With r2SCAN, we obtain for Lu2USc2Pt5 [Cmcm] a volume of 20 Å³ per atom.
With r2SCAN+rVV10, we obtain for CrI2 [P-31m] a volume of 31 Å³ per atom. Experiment gives CrI2 (Cmc21) a volume of 33.43 Å³/atom (diffraction).
Calculations on ThCoSi [Cmcm] with PBE yield a density of 9.22 g/cm³, an energy above competing phases of 10 meV/atom, a cohesive energy of 5.98 eV/atom and a states at Fermi level of 1.14 per eV per atom.
Calculations on La2Si2Sb [R-3m] with r2SCAN yield an energy of formation of -1.0 eV per atom.
With r2SCAN, we obtain for PaCoGe [F-43m] a density of 10.56 g/cm³ and a cohesive energy of 5.52 eV/atom.
With r2SCAN, we obtain for Ag2CdGeS4 [I-42m] an electronic permittivity by r2SCAN of 6.56.
With r2SCAN, we obtain for Lu2YPt2 [P3m1] a density of 11.73 g/cm³, an energy above competing phases of 32 meV/atom, a cohesive energy of 5.99 eV/atom and a states at Fermi level of 0.39 per eV per atom.
With r2SCAN, we obtain for ScAgSi [P-62m] an energy of formation of -0.6 eV per atom.